* cubic NiAl (No. 198): DFT-PBEsol Poisson's ratio (Voigt–Reuss–Hill average) 0.280, polycrystalline P-wave velocity 6.881 km/s, shear sound speed (polycrystalline) 3.805 km/s, Debye characteristic temperature from elastic data 551.5 K [experiment: NiAl (Pm-3m): Poisson's ratio = 0.318 (ultrasonic pulse-echo)]
* cubic Ni3PdIn4 (No. 229): SCAN (remark: doubtful: it includes the strain energy of another functional's geometry) ΔH_mix relative to PdIn (Pm-3m) and NiIn (Pm-3m) 26.86 meV atom⁻¹
* Na2SnGeCl6 (R3): DFT-r2SCAN Debye characteristic temperature from elastic data 130.4 K
* hexagonal MgIn2P2 (No. 194): PET-OMat-S (machine-learned potential) atomic volume 23 A^3/atom
* trigonal GaAl3P3Sb (No. 156): PBE0 atomic volume 22 A^3/atom
* zinc-blende LiF (No. 216): DFT-PBEsol atomic volume 10 A^3/atom [experiment: LiF (Fm-3m): volume = 8.17 Å³/atom (diffraction)]
* ScIrCoIn (I-4m2): HSE12s atomic volume 16 A^3/atom
* rhombohedral CaSnS3 (No. 167): revTPSS calculated direct band gap 0.559 eV [experiment: CaSnS3 (orthorhombic, Pnma): band gap = 1.72 eV (film)]